Computed values

HfSi₃C₄ [P3m1] / PBE / lowest q = 0 optical phonon frequency ν_opt (minus sign if imaginary) 55.96 cm⁻¹
ScTaFe3Pt3 [P-4m2], +2% biaxial strain in the (001) plane, other dimensions held / PET-OMat-S (machine-learned potential) / strain energy 12.53 meV atom⁻¹ / average in-plane stress (σxx + σyy)/2 (tensile > 0) 6.669 GPa
Li2AsTaO6 [R3] / LDA / formation energy -2.40 eV/atom
GeSiP₂ [P3m1] / GLLB-SC / hole eff. mass (directional harmonic avg.) 0.509 mₑ
HfPtSi [F4̄3m] / PBE / hole eff. mass (directional harmonic avg.) 0.423 mₑ
W₄N₃ [I4/mmm] / LAK (remark: doubtful: it includes the strain energy of another functional's geometry) / formation energy 0.18 eV/atom
TlAlH4 [I4/mcm], +4.5% biaxial strain in the (001) plane / PW91 (remark: doubtful: the gap is so narrow that the bands may be inverted) / hole eff. mass (directional harmonic avg.) 0.397 mₑ
3C-SiC, (111) biaxial strain, ε = +2% / PBE / V/N 10.9 Å³/atom [measured: unstrained SiC (F-43m): volume 10.35 Å³/atom (diffraction)]
InGa3Sb4 [P3m1] / PBEsol / lattice parameter a 4.382 Å / cell parameter along the c axis 14.45 Å / ρ 5.604 g/cm3 / average nearest-neighbour interatomic distance 2.672 Å / minimum first-shell distance around Ga 2.650 Å / maximum distance from Ga to its first-shell neighbors 2.671 Å
Hf₃VSe₈, atomically thin sheet / PBEsol (remark: doubtful) / formation energy -1.10 eV/atom
NaNbO₃ [Pna2₁], (001) biaxial strain, ε = +1.5% / LDA / strain energy 3.172 meV atom⁻¹
CuTe, atomically thin sheet, biaxially strained in plane by +4.5% / PBE / average nearest-neighbour interatomic distance 2.651 Å / separation of the outermost nuclei along the surface normal 3.673 Å / minimum first-shell distance around Te 2.651 Å / maximum distance from Te to its first-shell neighbors 2.684 Å
MgSc₂PbO₆ [P6̄m2] / MACE-MPA-0 (machine-learned potential) / V/N 12.9 Å³/atom
InGaAl₂P₄ [P3m1], (0001) biaxial strain, ε = +3% / LDA (remark: without LO-TO splitting) / highest Γ-point phonon frequency 436 cm⁻¹
SnGeSe₄ [I4̄], (001) biaxial strain, ε = +0.75% / PBE / static k value 10.6
Pt₃Hg₃Ga₂ [Pmm2] / LAK (remark: doubtful: it includes the strain energy of another functional's geometry) / formation energy 0.17 eV/atom